Simulation summary

[r²SCAN] Ti8Fe6IrPt (I4/mmm), -2% biaxial strain in the (110) plane: perpendicular strain ε_⊥ along the (110) normal = 1.952 %
[r²SCAN] NbHf3C2Si2 (P3m1, trigonal): cell volume per atom = 15.0 A^3/atom
[r²SCAN] Zn4FeMn (Immm, orthorhombic), +3.38% [100]/[001] shear strain: net spin moment = 1.03 μ_B/atom
[HLE16] Li2BaSiO4 (lithium barium orthosilicate) (I-42m, tetragonal): effective mass of electrons = 0.63 mₑ
[r²SCAN] PbSeS (P4/mbm): cell volume per atom = 25.6 A^3/atom
[rigid-ion Morse (force field)] CaSnO3 (calcium stannate) (P4/mbm, tetragonal): cell volume per atom = 12.6 A^3/atom; vs lab value: CaSnO3 (Pm-3m): volume 10.97 Å³/atom (diffraction)
[HSE12s] C10H24Cu2N4O8 (P-1), at 2 GPa (remark: not the ground state): theoretical band-gap energy = 4.44 eV
[BEEF-vdW] PtFe4Hf (F-43m, cubic), ↑↑↓↓: electronic DOS in a window of about ±0.2 eV centered on the Fermi energy = 1.518 states/eV per atom, maximum site-projected spin moment = 1.821 μB, total energy with respect to the ferromagnetically initialised state = 245.1 meV per Fe atom
[MGGAC] C5FeS5 (C2/c): harmonic mean of the directional hole effective masses = 2.110 mₑ
[PET-OMAD-S (machine-learned potential)] Sn2PbCaTe4 (Imma, orthorhombic), Imma atomic arrangement with 62% mixed pairs: VRH shear modulus G = 21.69 GPa, Young's modulus (Voigt–Reuss–Hill average) = 55.39 GPa, max. Γ phonon freq. (computed cell) = 168.3 cm^-1, ΔE relative to the P2/m configuration = 1.127 meV atom⁻¹, Poisson's ratio (Voigt–Reuss–Hill average) = 0.277, aggregate compressional wave velocity V_P = 3.307 km s⁻¹
[r²SCAN] Zn6NAsBi2 (Fm-3m, cubic): electronic DOS in a window of about ±0.2 eV centered on the Fermi energy = 0.340 states/eV per atom
[SevenNet-0+D3(BJ) (machine-learned potential)] cinnabar (mercury sulfide): cell volume per atom = 24.0 A^3/atom; vs lab value: volume 23.55 Å³/atom (diffraction)
[optB88-vdW] ScSbSeTe2 (R3m, rhombohedral) (remark: doubtful: it includes the strain energy of another functional's geometry): E_form = -0.81 eV/atom
[RPA@r2SCAN] PtHfS4 (C2/m, monoclinic): E_form = -1.08 eV/atom
[SevenNet-0 (machine-learned potential)] Al4Nb3 (Immm, orthorhombic) (remark: doubtful: it relaxed to a cell whose proportions differ from the given one's by over 8%): E_form = -0.25 eV/atom
[SevenNet-0 (machine-learned potential)] Cu5Ir (Cmmm, orthorhombic): lowest optical-branch frequency at the BZ center (negative for an imaginary mode) = 115.2 cm^-1
[PET-OMat-S (machine-learned potential)] Al3Co2Fe2Si (P4/mmm, tetragonal), P4/mmm atomic arrangement with 25% mixed pairs: energy per atom referenced to the P4/mmm-ordered phase with 8% unlike pairs = -16.39 meV atom⁻¹
[PBEsol+U] InMnAgTe3 (Cm, monoclinic), up-up-down spin configuration: net spin moment = 0.28 μ_B/atom
[PBEsol] Sn4Au2Co (C2/m, monoclinic): electronic DOS in a window of about ±0.2 eV centered on the Fermi energy = 0.460 states/eV per atom
[PBEsol+DMFT] CuNa2SbS4 (Amm2, orthorhombic): largest local d moment surviving at long times in the paramagnet = 0.062 μB, maximum short-time (τ = 0) d-shell moment = 0.422 μB, quasiparticle mass enhancement = 1.022
[vdW-DF2] PbSi6C3Ge4 (R3m) (remark: doubtful: it includes the strain energy of another functional's geometry): E_form = 0.48 eV/atom
[AK13] SrCaSn4O10 (P1): theoretical band-gap energy = 2.69 eV
[PBEsol] VTiNa4F10 (C2/m, monoclinic): cell volume per atom = 13.7 A^3/atom
[PET-MAD-S 1.6 (machine-learned potential)] Bi5InSr2 (I4/mmm, tetragonal), initial structure: Fmmm: cell volume per atom = 31.7 A^3/atom